Measurements on unstrained AgNCO (Cmcm) find an optical gap of 4.0 eV (optical). Within RS-DDH, orthorhombic AgNCO in Cmcm (+1.6% biaxial (010) strain at constant perpendicular cell length) is found to have a theoretical Eg of 4.12 eV. Within DFT-HSE06, tetragonal InAl2NP2 in I-4m2 (strained +2.25% in shear between [100] and [001]) is found to have a theoretical Eg of 1.06 eV.